Computed values

According to DFT (PBEsol), orthorhombic CO2 [Ima2] (+2% biaxial strain parallel to (010)) has a volume of 9.4 Å³ per atom. As measured, unstrained CO2 (Pa-3) has a volume of 14.82 Å³/atom (150 K, diffraction).
According to DFT-LDA, orthorhombic CaTiO2Se [Pmm2] has a density of 4.341 g/cm³, a mean distance to the nearest neighbour of 2.142 Å, a lattice constant a of 3.827 Å, a lattice constant b of 4.966 Å, a lattice constant c of 4.003 Å and a mean distance from the Ca site to its 2 nearest neighbours of 2.766 Å.
At the DFT (PBEsol) level, monoclinic SrGa2As2 (strontium gallium arsenide) [P21/c] shows a volume of 23.6 Å³ per atom.
According to PET-OMat-S (machine-learned potential), SnGe4Si [P3m1] (remark: without LO-TO splitting) has a highest zone-center phonon of 366 cm⁻¹.
At the DFT (PBEsol) level, orthorhombic MnFe7B4 (manganese iron boride) [Cmm2] (-1.2% biaxial strain parallel to (001)) shows a density of states within about 0.4 eV of the Fermi level of 0.954 states/eV per atom, a spin polarisation near the Fermi level of 5.60 %, a largest spin moment on one atom of 1.637 μB, an energy relative to the unstrained cell of 4.019 meV/atom and a mean in-plane stress, positive in tension of -5.981 GPa.
At the rVV10 level, monoclinic Mo2SSeTe2 [Cm] shows a lattice constant a of 27.72 Å, a lattice constant b of 3.439 Å, a lattice constant c of 5.938 Å, a density of 6.669 g/cm³, a mean distance to the nearest neighbour of 2.569 Å and a β of the conventional cell of 100.9 °.
At the HSE03 level, Sr2ZnMoO6 [Fm-3m] (-1% uniaxial strain along [001]) shows a theoretical smallest direct gap of 3.506 eV.
According to DFT (PBE), hexagonal Cu-Cd compound Cu2Cd5 [P63/mmc] (under uniaxial strain of +1.5% in the [0001] direction) has a volume of 19.2 Å³ per atom.
According to LAK, wurtzite MnO (without spin polarization) has a theoretical band gap of 0.00 eV. In experiments on MnO (Fm-3m), the band gap is 3.6 eV (298 K).
According to PET-MAD-S 1.6 (machine-learned potential), ScAlN2 [P3m1] has a bulk modulus of 168 GPa.
At the PET-OMat-S (machine-learned potential) level, monoclinic In2AlGaP3As [Cm] shows a lowest optical phonon at the zone centre (negative if imaginary) of 48.66 cm⁻¹.
According to GFN1-xTB (tight binding), B20 CoSi [P213] has a volume of 11.5 Å³ per atom.
According to DFT (PBEsol), cubic perovskite BaTiO3 has a volume of 12.6 Å³ per atom. Experiment gives it a volume of 12.89 Å³/atom (diffraction).
At the DFT (PBE) level, tetragonal Ni-Au-Sn compound Ni2AuSn [P4/mmm] shows a formation energy of -0.09 eV per atom.
According to DFT (PBEsol), tetragonal HfZr3O8 (hafnium zirconium oxide) [I-42m] (under uniaxial strain of +1% in the [110] direction) has a mean transverse strain of -0.335 %.
According to revPBE+D3(BJ), tetragonal InAlP2 (indium aluminum phosphide) [P-4m2] (under uniaxial strain of -0.5% in the [001] direction) has an energy relative to the unstrained cell of 0.117 meV/atom and a uniaxial stress, positive in tension of -0.294 GPa.
According to DFT (PBEsol), Na6SnWO8 [P2] has a shortest distance from O to its first shell of neighbours of 1.846 Å and a longest distance from O to its first shell of neighbours of 2.388 Å.
According to DFT (PBE), cubic Al3InP4 (aluminum indium phosphide) [P-43m] has a formation energy of -0.53 eV per atom.
At the DFT (PBEsol) level, AgBi2 [P6/mmm] shows a volume of 27.1 Å³ per atom.
According to DFT (r2SCAN), orthorhombic Li3Ag2F5 (lithium silver fluoride) [Immm] has a theoretical band gap of 1.35 eV.
According to hybrid DFT (HSE06), orthorhombic SrSnTi2O6 (strontium tin titanium oxide) [Amm2] has a theoretical smallest direct gap of 3.092 eV.
At the DFT (PBE) level, RuCoPdSi6 [I4mm] (+2.4% biaxial strain in the (110) plane) shows a density of states within about 0.2 eV of the Fermi level of 0.418 states/eV per atom, an energy relative to the unstrained cell of 7.782 meV/atom and a mean in-plane stress, positive in tension of 3.739 GPa.
According to DFT (PBE), orthorhombic Sr2BiTaO6 (strontium bismuth tantalum oxide) [Pmm2] (lattice parameters set to Ba2BiTaO6 values) has a theoretical smallest direct gap of 2.183 eV.
At the MACE-MPA-0+D3(BJ) (machine-learned potential) level, monoclinic SnSiO4 [P21] (+3% biaxial strain parallel to (001)) shows a volume of 18.5 Å³ per atom.